Computed values

alane (R3̄c, no. 167), -1.6% equibiaxial strain in (0001)
functional: r2SCAN
CBM effective mass: 0.34 m₀

Hf₃GeO₈ (P4̄2m, no. 111), constrained to the Hf₃ZrO₈ lattice
functional: LDA
calculated bandgap: 3.79 eV

Ir₇Ni (C2/m, no. 12)
functional: PET-OMat-S (machine-learned potential)
B0: 311 GPa

TaNb (Pm-3m)
functional: rSCAN
density of electronic states g(E) within roughly 0.2 eV on either side of the Fermi level: 1.432 states/eV per atom
Fermi velocity averaged over the Fermi surface: 5.482 10⁵ m/s

PbGeCSi (Pm, no. 6)
functional: PBEsol
volume per atom: 21.3 Å3/atom

IrCoNiAl (F4̄3m, no. 216)
functional: RPBE
density of electronic states g(E) within roughly 0.2 eV on either side of the Fermi level: 0.750 states/eV per atom
Fermi velocity averaged over the Fermi surface: 2.609 10⁵ m/s
spin polarization near the Fermi level: -55.69 %
largest local spin magnetic moment μ_spin: 1.402 μB

LiCoF₄ (I4₁/amd, no. 141)
functional: r2SCAN
largest local spin magnetic moment μ_spin: 3.164 μB
experimental value: LiCoF4 (P21/c): ordered moment 3.62 μB (for Co, 2 K, neutron powder diffraction)

VZr₇N₈ (P3̄m1, no. 164)
functional: optB88-vdW
magnetic moment: 0.12 Bohr magnetons per atom